First-principles data

V2FeB7 (R-3m) | GGA-PBE | calculated band gap 0.00 eV
chromium manganese iron phosphide (Cr$_{2}$MnFeP$_{4}$) (Cc, monoclinic) | r²SCAN | formation energy -0.49 eV per atom
chromium difluoride (I4/mcm, tetragonal) | r2SCAN+U | largest atomic moment 2.88 μB | magnetisation 0.00 T | lead of parallel spins over the best other order -130 meV per magnetic atom; vs measured: CrF2 (distorted rutile, P21/c): ordered moment = 3.96 μB (for Cr)
O'3-sodium nickelate (C2/m, monoclinic) | a test of r2SCAN+U+rVV10's magnetic order (no splitting calculated) | mean altermagnetic splitting in HSE06 0.000 eV
stillwellite-type strontium borophosphate | G0W0 with the Bethe-Salpeter equation (from r2SCAN) | calculated optical gap by G0W0 and the Bethe-Salpeter equation 8.27 eV | energy of the lowest direct exciton by G0W0 and the Bethe-Salpeter equation 8.27 eV | calculated binding energy of the exciton that the optical gap counts 0.70 eV
Fe2VSi (Fm-3m) | r²SCAN | largest atomic moment 1.45 μB | magnetisation 0.00 T | size of the spin polarisation at Fermi level 0.0 % | lead of parallel spins over the best other order -98 meV per magnetic atom
rubidium tellurite (P$\bar{3}$, trigonal) | r²SCAN | magnetic moment 0.00 μB per atom
Zr$_{3}$Cd intermetallic (P4/mmm, tetragonal), (101)-oriented surface | r²SCAN | surface energy 1.66 J/m²
Zr5Nb (P-62m) | r²SCAN | magnetic moment 0.00 μB per atom
LiMnFeGe (F-43m) | GGA-PBE | density 6.70 g/cm³ | cohesive energy 3.65 eV/atom | states at Fermi level 0.60 per eV per atom
Li5CuAs2 (Pmma) | HSE | calculated least direct gap 1.45 eV
titanium oxide (Ti$_{8}$O$_{11}$) (P1, triclinic) | r2SCAN+U | density 4.47 g/cm³
rubidium bismuth sulfide (RbBiS$_{2}$) (R$\bar{3}$m, rhombohedral) | GGA-PBE | calculated band gap 1.35 eV; vs measured: band gap = 1.36 eV (300 K, thermal gap)
KCaBi intermetallic (P4/nmm, tetragonal) | HSEsol | formation energy -0.82 eV per atom
PbF2 (P-62m) | r2SCANh | volume 15.4 Å³ per atom; vs measured: PbF2 (Fm-3m): volume = 18.02 Å³/atom (diffraction)
BaRaOSe (P4/nmm, tetragonal) | r²SCAN | formation energy -2.48 eV per atom
calcium hafnium oxide (Ca$_{2}$Hf$_{3}$O$_{8}$) (R$\bar{3}$m, rhombohedral) | HSE | volume 14.2 Å³ per atom
rubidium strontium cobalt hydride (RbSrCoH$_{6}$) (P6$_{3}$mc, hexagonal) | GGA-PBE | magnetic moment 0.00 μB per atom
neodymium gallium oxide (Nd$_{3}$GaO$_{6}$) (Cmc2$_{1}$, orthorhombic) | HSE (remark: 4f levels left out) | calculated band gap 5.29 eV
thallium niobium selenide (Tl$_{3}$NbSe$_{4}$) (I$\bar{4}$3m, cubic) | HSEsol | calculated band gap 2.55 eV
CaCd2As2 (P-3m1) | r²SCAN | magnetic moment 0.00 μB per atom
barium monoaluminate (Ama2, orthorhombic) | DD-RSH-CAM | calculated band gap by DD-RSH-CAM 7.91 eV; vs measured: BaAl2O4 (P63): optical gap = 6.5 eV (roughly, at 10 K, by ultraviolet excitation spectroscopy, on a powder)
TCCA (R32, rhombohedral) | r2SCAN+D4 | density 1.90 g/cm³ | energy above competing phases 319 meV/atom
Cs2CrH5 (P4/mmm) | r²SCAN | volume 20.9 Å³ per atom